Computed values

In experiments on unstrained CdS (P63mc), the volume is 25.12 Å³/atom (diffraction). PBE+D3(BJ) gives wurtzite CdS (uniaxial strain ∥ [112̄0]: -2%) a volume of 25.1 Å3/atom.

GGA-PBE predicts that SnSi₃C₂Ge₂ [Pmm2] (uniaxial strain ∥ [010]: +1.5%) has a volume of 17.3 Å3/atom.

Tersoff (force field) predicts that CSi₃ [P3m1] (+5.4% [0001]/[11̄00] shear strain) has an E_strained − E_unstrained of 8.927 meV atom⁻¹ and a shearing stress (τ) of 3.680 GPa.

AM05 predicts that Ca₂Y₂CSb₂ [P6̄m2] (remark: doubtful: it includes the strain energy of another functional's geometry) has a heat of formation of -0.44 eV/atom.

GGA-PBEsol gives ordered Sn₀.₂Si₀.₈ [Cm] ((001) biaxial strain, ε = -2.4%) a maximum first-shell Sn–neighbour separation r_max of 2.584 Å and a strain perpendicular to the (001) plane of 1.251 %.

Measurements on PbTeO3 (C2/c) find a volume of 17.46 Å³/atom (295 K, diffraction). GGA-PBEsol predicts that PbTeO₃ [P2₁/m] has a volume of 17.1 Å3/atom.

PBE+D3(BJ) gives In₂Ga₂SSe₃ [P3m1] ((0001) biaxial strain, ε = +2%) (remark: doubtful: the gap is so narrow that the bands may be inverted) a m_h* (harmonic average over directions) of 0.271 m_0.

GGA-PBE predicts that As [Pm-3m] has a density of states N(E) averaged over approximately E_F ± 0.2 eV of 0.420 states/eV per atom and an average electron speed at the Fermi level of 16.30 10⁵ m/s.

GGA-PBE predicts that W₃P [I4̄2m] (remark: doubtful: it includes the strain energy of another functional's geometry) has a heat of formation of -0.12 eV/atom.

r²SCAN gives a sheet of BiSbI6 (+1.6% biaxial strain in its plane) an E_strained − E_unstrained of 1.739 meV atom⁻¹ and an average in-plane stress σ_2D (+ tensile, − compressive) of 0.261 N/m.

GGA-PBEsol predicts that ordered Sc₀.₆In₀.₄N [I4/mmm] ((110) biaxial strain, ε = +0.75%) has a calculated smallest direct gap of 0.268 eV.

Measurements on unstrained Ge (4-layer polytype, P63/mmc) find a = 3.99, c = 13.107 Å (powder X-ray diffraction refinement). Measurements on unstrained Ge (diamond cubic, Fd-3m) find a density of 5.35 g/cm³ (given as specific gravity). GGA-PBE gives 4H-Ge [P6₃/mmc] ((0001) biaxial strain, ε = -2.4%) a lattice parameter a of 3.976 Å, a length of lattice vector c of 13.46 Å, a density ρ of 5.237 g/cm3, a nearest-neighbor distance averaged over all atoms of 2.455 Å, a smallest first-neighbour distance of germanium of 2.455 Å and a maximum first-shell Ge–neighbour separation r_max of 2.505 Å.

DFT-LDA predicts that Bi₂AlGaO₆ [R3] has a m_h* (harmonic average over directions) of 1.583 m_0.

DFT-LDA gives ordered Zn₀.₇₅Cd₀.₂₅Te [P4̄3m] a B_0 of 53 GPa.

CHGNet 0.3.0 (machine-learned potential) predicts that MnGa₄ [Im3̄m] (uniaxial strain ∥ [110]: -1%) has a volume of 17.8 Å3/atom.

As measured, MgZn2O3 (alloy, P63mc) has a band gap of 3.99 eV (film, optical transmission). HSE06@PBE gives MgZn₂O₃ [Imm2] (P = 5 GPa) a calculated smallest direct gap of 3.381 eV.

PET-OMat-S (machine-learned potential) predicts that Cd3Hg3S5Se [Cm] has a polycrystalline shear modulus in the Voigt-Reuss-Hill approximation of 16.63 GPa and a Young's modulus (Voigt–Reuss–Hill average) of 44.88 GPa.

r2SCAN+D3(BJ) gives Pt4S3Se5 [P3m1] (+1.2% biaxial strain in the (0001) plane) a density of states N(E) averaged over approximately E_F ± 0.4 eV of 0.160 states/eV per atom, an E_strained − E_unstrained of 3.404 meV atom⁻¹ and a mean biaxial stress (tension positive) of 2.177 GPa.

GGA-PBEsol predicts that zinc-blende AlP [F-43m] (+1.6% biaxial strain in the (111) plane) has a m_h* (harmonic average over directions) of 0.342 m_0, an E_strained − E_unstrained of 5.943 meV atom⁻¹ and a mean biaxial stress (tension positive) of 2.847 GPa.

GGA-PBEsol predicts that RuCo₃Ni [R3m] has a magnetization M of 0.98 μ_B/atom.

GGA-PBE gives Li2NdIn [Fm-3m] (remark: not the ground state) a heat of formation of -0.15 eV/atom.

HSE gives RbFeF₄ [P4/mmm] a calculated bandgap energy of 4.77 eV.

r²SCAN gives IrTe₂ [C2/m] ((001) biaxial strain, ε = +1%) a maximum first-shell Te–neighbour separation r_max of 2.970 Å and a strain perpendicular to the (001) plane of -1.127 %.

In the lab, LiTaO3 (R3c) shows a volume of 10.57 Å³/atom (293 K, diffraction). vdW-DF-C09 predicts that ferroelectric LiTaO3 [R3c] has a volume of 10.6 Å3/atom.